Within r²SCAN+U, CuPbTlSiO4 (space group P2_1/c, no. 14) is found to have a V/N of 17 Å3/atom.

Within DFT-r2SCAN, calcite (calcium carbonate) is found to have a V/N of 12 Å3/atom. In experiments on it, the volume is 12.27 Å³/atom (diffraction).

Within DFT-r2SCAN, SiB4O8 (space group Cc, no. 9) is found to have a V/N of 9 Å3/atom.

Cu16O7 (space group I-43m, no. 217) was studied in DFT-r2SCAN, where its V/N equals 12 Å3/atom.

BiK3Te3 (space group P2_13, no. 198) was studied in DFT-r2SCAN, where its V/N equals 41 Å3/atom. Measurements on BiK3Te3 (P213) find a volume of 39.82 Å³/atom (diffraction).

Within DFT-r2SCAN, Ti3N5 (space group P4/nmm, no. 129) is found to have a V/N of 11 Å3/atom.

Within DFT-PBEsol, IrNiLa2B2 (space group P2_1, no. 4) is found to have a V/N of 18 Å3/atom.

Within r²SCAN+U, MoBO3 (space group R-3c, no. 167) is found to have a V/N of 10 Å3/atom.

Within DFT-r2SCAN, Ni2YSi2 (space group I4/mmm, no. 139) is found to have a V/N of 15 Å3/atom. In experiments on it, the volume is 14.97 Å³/atom (diffraction).

Ga4Co (space group R-3m, no. 166) was studied in DFT-r2SCAN, where its V/N equals 17 Å3/atom.

Within r²SCAN+rVV10, InAlAs2 (space group R3m) is found to have a V/N of 25 Å3/atom.

Within DFT-r2SCAN, Mn2NiSe4 (space group Fd-3m, no. 227) is found to have a V/N of 20 Å3/atom.

Within r²SCAN+rVV10, SiSe2 (space group I-42d) is found to have a V/N of 26 Å3/atom. When SiSe2 (Ibam) is measured, the volume is 28.28 Å³/atom (diffraction).

Within DFT-r2SCAN, Cd4MgCeBa3LiAs7 (space group Pm, no. 6) is found to have a V/N of 28 Å3/atom.

Within r²SCAN+rVV10, ordered Mg0.75Cd0.25Sb2 (space group P1, no. 1) is found to have a V/N of 36 Å3/atom.

TiNiCu2O4 (space group P2/m, no. 10) was studied in r²SCAN+U, where its V/N equals 11 Å3/atom.

strontium metaborate (SrB2O4) (space group P6_3/mcm, no. 193) was studied in r²SCAN+rVV10, where its V/N equals 16 Å3/atom. When SrB2O4 (Pbcn) is measured, the volume is 12.26 Å³/atom (293 K, diffraction).

Within DFT-r2SCAN, perovskite CoCaH3 is found to have a V/N of 9 Å3/atom.

V2Mo2O11 (space group P1) was studied in r²SCANh, where its V/N equals 13 Å3/atom.

Within DFT-r2SCAN, NbAl5Li6O12 (space group R3m, no. 160) is found to have a V/N of 8 Å3/atom.

AlLaNa2S4 (space group I-42m, no. 121) was studied in DFT-r2SCAN, where its V/N equals 23 Å3/atom.

Within DFT-r2SCAN, Sc4Ca3O8 (space group R-3m, no. 166) is found to have a V/N of 13 Å3/atom.

IrSi3As3 (space group Pmn2_1, no. 31) was studied in DFT-r2SCAN, where its V/N equals 19 Å3/atom.

TcReTiTe (space group P4/nmm, no. 129) was studied in DFT-r2SCAN, where its V/N equals 16 Å3/atom.

In2Lu2Te3Se (space group R3m, no. 160) was studied in DFT-r2SCAN, where its V/N equals 32 Å3/atom.

Within DFT-HSE06, MoNaO2 (space group P-1, no. 2) is found to have a V/N of 10 Å3/atom.

Within DFT-r2SCAN, ordered W0.5Mo0.5O3 (space group P-1, no. 2) (no spin) is found to have a V/N of 13 Å3/atom.

Within DFT-r2SCAN, β-silicon nitride is found to have a V/N of 10 Å3/atom. In experiments on it, the volume is 10.39 Å³/atom (150 K, diffraction).

Within vdW-DF-cx, Mo3N2 (space group P6_3/mmc, no. 194) is found to have a V/N of 11 Å3/atom.

HgGaAlGeAs4 (space group Pc) was studied in DFT-r2SCAN, where its V/N equals 24 Å3/atom.

Within DFT-r2SCAN, Er2Ni2Si3 (space group Cmcm) is found to have a V/N of 16 Å3/atom.

AgBS2 (space group I-42d, no. 122) was studied in DFT-r2SCAN, where its V/N equals 16 Å3/atom.